First-principles data

Crystal & Space group & Case & lab value & Theory & Remark & Result \\
\hline
As$_2$Sb$_2$S$_3$Te$_3$ & Cm & - & - & PBE+D3(BJ) & - & density 5.730 g/cm³; mean distance to the nearest neighbour 2.683 Å; lattice constant a 19.07 Å; lattice constant b 3.944 Å; lattice constant c 6.794 Å; β of the conventional cell 98.28 ° \\
CSiO$_4$ & I-4 & - & - & DFT-PBEsol & - & calculated smallest direct gap 7.106 eV \\
ZnO & F-43m & - & band gap 3.27 eV (zinc blende) & GW (G₀W₀@PBE) & - & calculated band gap 1.67 eV \\
chromium nickel arsenide CrNiAs & P-62m & -3.6% equibiaxial strain in (0001) & unstrained CrNiAs (P-62m): ordered moment 1.25 μB (powder, for Cr, neutron diffraction) & DFT-PBE & - & spin polarisation near the Fermi level 47.08 %; largest spin moment on one atom 2.610 μB; mean in-plane stress, positive in tension -7.908 GPa \\
lithium bismuth zirconium oxide LiBiZr$_2$O$_6$ & P4/mmm & - & - & DFT-PBE & doubtful & hole mass (harmonic mean over directions) 1.676 m_e \\
HfP & P63/mmc & - & - & rev-vdW-DF2 & - & density of states within about 0.2 eV of the Fermi level 0.521 states/eV per atom; mean Fermi velocity 4.444 10⁵ m/s \\
CdI2-type FeBr$_2$ & - & +1% [11-20] uniaxial strain & unstrained FeBr2 (P-3m1): ordered moment 4.2 μB (for Fe, 4.2 K) & r²SCAN+rVV10 & - & density of states within about 0.2 eV of the Fermi level 0.827 states/eV per atom; mean Fermi velocity 1.554 10⁵ m/s; spin polarisation near the Fermi level -100 %; largest spin moment on one atom 3.579 μB \\
Li2AgAl & F-43m & on the lattice of Li2AgSn & - & PET-OMat-S (machine-learned potential) & without LO-TO splitting & highest zone-center phonon 323 cm⁻¹ \\
lanthanum yttrium oxide LaYO$_3$ & P3m1 & -1.2% [1-100] uniaxial strain & - & DFT-PBE & without LO-TO splitting & highest zone-center phonon 479 cm⁻¹ \\
Ga$_4$Al$_2$N$_5$P & P3m1 & - & - & DFT-PBE & - & density of states within about 0.4 eV of the Fermi level 0.052 states/eV per atom \\
Fe-Ni compound Fe$_4$Ni & Fmmm & ε$_{biax}$ = +2% in the (001) plane, all other strains zero & - & WC & - & density of states within about 0.2 eV of the Fermi level 0.998 states/eV per atom; spin polarisation near the Fermi level -15.93 %; largest spin moment on one atom 2.555 μB \\
Ti-Co-Hg compound TiCo$_2$Hg & Fm-3m & at the lattice parameters of TiCo$_2$Sn & - & DFT-PBE & - & lowest optical phonon at the zone centre (negative if imaginary) 179.5 cm⁻¹ \\